Ag2LaNaZn2(010) surface (No. 8), 7.0 Å film / DFT (PBEsol) / mean density of states in a window of roughly ±0.2 eV centred on EF 0.636 states/eV per atom
Ba2O6SnZr (No. 123) / HSE06@PBE / calculated maximum gap around the Fermi energy 3.978 eV / calculated ε(lowest unoccupied) − ε(highest occupied) 3.978 eV [lab value: BaZr0.5Sn0.5O3 (alloy, Pm-3m): band gap 4.2 eV (UV-vis diffuse reflectance at room temperature)]
Cd3O5Zn2 (No. 166), V(O)^× defect (site 2 of 3), 30-atom cell, from the pure elements / DFT (PBEsol) / formation enthalpy 3.20 eV
MoS3Se4TeW3 (No. 6) / HSEsol / calculated bandgap energy 1.17 eV
Ir2NiRuSi8 (No. 10) / r2SCAN meta-GGA / mean density of states in a window of roughly ±0.4 eV centred on EF 0.327 states/eV per atom
AsGaIn4P4(010) surface (No. 8), 6.2 Å film / DFT (PBEsol) / surface formation energy 0.72 J m⁻²
6H-zinc sulphide, Cu(Zn) defect (site 2 of 3), 1 in 18 / PBE+D3(BJ) (remark: doubtful: it includes the strain energy of another functional's geometry) / energy of substitution 1.97 eV
Ge6NbTa2(001) surface (No. 21), 20.3 Å film / SCAN / calculated bandgap energy 0.00 eV
C5GeSi5Sn (No. 8), In(Si) defect (next to 3 C), 1 in 15 / DFT (PBE) / calculated ε(lowest unoccupied) − ε(highest occupied) 0.000 eV
NbO4Ti(100) surface (No. 65), 13.2 Å film / r2SCAN meta-GGA / mean density of states in a window of roughly ±0.2 eV centred on EF 0.433 states/eV per atom
ScNbS2Se2 (P3m1) / r2SCAN+rVV10 (remark: doubtful: it includes the strain energy of another functional's geometry) / ΔHf -1.19 eV/atom
MoSSe (P-6m2), Fe substituting for Mo (next to 6 Se), 1 in 8 / HSE03 / M_tot per cell 2 Bohr magnetons / largest local magnetic moment (spin contribution) 3.061 Bohr magnetons
Ge2SSe (No. 11), 2D slab, 2 layers / DFT-LDA (remark: doubtful) / hole conductivity effective mass (directional harmonic mean) 0.309 m_e
manganese bismuth(10-10) surface (No. 194), 3.7 Å film / DFT (PBEsol) / magnetization M 1.78 μ_B/atom
WMoN2 (Pmm2) / DFT-LDA / mean density of states in a window of roughly ±0.2 eV centred on EF 0.518 states/eV per atom
Nb2MoReS8 (Pmm2), neutral Nb vacancy (site 2 of 2), 24-atom cell, from the pure elements / r2SCAN+D3(BJ) / formation enthalpy 7.94 eV
hexagonal-diamond germanium(11-20) surface, 4.0 Å film, hydrogen-capped / r2SCAN meta-GGA / IP 5.55 eV
B2 iron rhodium(110) surface, 4.3 Å film / DFT (PBE) / mean density of states in a window of roughly ±0.2 eV centred on EF 0.749 states/eV per atom / spin polarisation near the Fermi level -50.11 % / largest local magnetic moment (spin contribution) 3.287 Bohr magnetons
Al3Ga2InP6 (No. 157) / GFN1-xTB (tight binding) / longitudinal wave velocity of the polycrystalline aggregate 6.024 km/s / S-wave velocity of the polycrystalline material 3.270 km/s / Debye temperature ΘD from the average sound velocity 385.3 K
ilmenite-type magnesium titanate, vanadium-for-titanium substitution, 1 in 8 / SCAN / M_tot per cell 1 Bohr magnetons / largest local magnetic moment (spin contribution) 0.936 Bohr magnetons
HfSSe (C2/m), sheet, 2 layers / HSE06@PBE / calculated bandgap energy 1.46 eV
ScZr4AlN2 (P-6m2) / DFT (PBEsol) / mean density of states in a window of roughly ±0.4 eV centred on EF 0.685 states/eV per atom
HfSn2S6 (R-3), sheet, 1 layer / PBE+D3(BJ) / calculated smallest valence-to-conduction band gap at the same k-point 1.192 eV
AlIrNb6 (No. 200) / DFT (PBEsol) / bulk modulus B 204 GPa